Simulation summary

Calculations on the (100) surface of ZrS2 [Pca21] (9.6 Å film) with optB88-vdW yield an ionization potential (IP) of 4.59 eV. In experiments on ZrS2 (P-3m1), the ionisation energy is 6.9 eV (single crystal, (001) face, photoemission threshold).
With PBE, we obtain for the (11-20) surface plane of Ga2S3 [R-3c] (9.3 Å film) a computed band gap Eg of 0.69 eV. As measured, bulk Ga2S3 (Cc) has a band gap of 3.2 eV.
With PBE, we obtain for a neutral missing O atom (site 8 of 14) in SiO2 [Cm] (36-atom cell) a mean outward NN displacement Δr around the defect of -0.349 Å and a displacement d_max of the most displaced host atom of 0.392 Å.
With LDA, we obtain for a neutral Si antisite on the In site in In2Si2O7 [C2/m] (33-atom cell) a computed largest Eg near the Fermi energy of 2.024 eV and a computed gap between the highest occupied and lowest unoccupied levels of 0.000 eV.
Calculations on the (1 1 0) surface plane of zinc-blende CdS [F-43m] (4.2 Å film) with HSE06@PBE yield an ionization potential (IP) of 6.67 eV. When CdS (phase not stated) is measured, the ionisation energy is 6.7 eV (single crystal, (110) face, 1x1 surface).
With PBE+D3(BJ), we obtain for a sheet of Sb2Se3 [Pnma] (2 layers) an electron affinity of 4.22 eV. Experiment gives Sb2Se3 (Pnma) an electron affinity of 4.15 eV.
With PBE, we obtain for AlB5P5N [P31m] a theoretical density of 2.920 g/cm3, an average nearest-neighbour interatomic distance of 1.840 Å, a lattice constant a of 5.542 Å, a c-axis lattice parameter of 5.343 Å, a mean nearest-neighbour distance of Al of 1.902 Å and a mean nearest-neighbour distance of B of 1.757 Å.
With r²SCAN, we obtain for the (1 0 0) surface plane of Sc2CaCO2 [I4/mmm] (5.9 Å film) (remark: doubtful: it includes the strain energy of another functional's geometry) a surface energy γ of 1.37 J m⁻².
With PW91, we obtain for CaCuP [P63/mmc] (remark: doubtful) an average DOS within approximately ±0.4 eV of the Fermi level of 0.118 states/eV per atom.
Calculations on the (100) surface of rutile VO2 [P42/mnm] (9.1 Å film) with r²SCAN yield a work function Φ of 5.68 eV. In experiments on VO2 (P21/c), the work function is 4.81 eV.
With r²SCAN, we obtain for neutral Xe at an interstitial site in wurtzite CdO (36-atom cell, O-rich) a defect formation energy of 4.26 eV.
Calculations on Nb4VTaN6 [P-62m] with r²SCAN yield an average DOS within approximately ±0.4 eV of the Fermi level of 0.102 states/eV per atom and a mixing enthalpy with respect to P-62m TaNb2N3 and P-62m VNb2N3 of -2.012 meV per atom.
Calculations on substitutional In on the Sn site (site 2 of 2) in Sn2Zr2S7Se [P3m1] (1 in 6) with optB86b-vdW (remark: doubtful: the moment doesn't fit the electron count, so bands are partly filled on this k-mesh) yield a net magnetic moment of the simulation cell (spin only) of 0.779 μ_B and a largest local magnetic moment (spin contribution) of 0.082 μ_B.
With PBE+D3(BJ), we obtain for substitutional Sc on the vanadium site (next to 3 Se and 3 Te) in V2S2SeTe [P3m1] (12.5% Sc) an average DOS within approximately ±0.4 eV of the Fermi level of 0.628 states/eV per atom, a spin polarisation of the electronic states near the Fermi level of -5.08 %, a net magnetic moment of the simulation cell (spin only) of 6.428 μ_B and a largest local magnetic moment (spin contribution) of 1.018 μ_B.
Calculations on Sn substituting for Ge in RuGeS [Pmn21] (1 in 8) with PBE yield a lattice constant a of 2.989 Å, a length of lattice vector b of 5.397 Å, a c-axis lattice parameter of 6.122 Å, an average bond length at the dopant site (4 nearest neighbors) of 2.608 Å and a volume change per atom of 1.800 %.
Calculations on substitutional Fe on the Zn site (next to 2 S and 2 Se) in Zn3Mg3S2Se4 [P-4m2] (8.33% Fe) with PBEsol yield a net magnetic moment of the simulation cell (spin only) of 3.999 μ_B and a largest local magnetic moment (spin contribution) of 3.232 μ_B.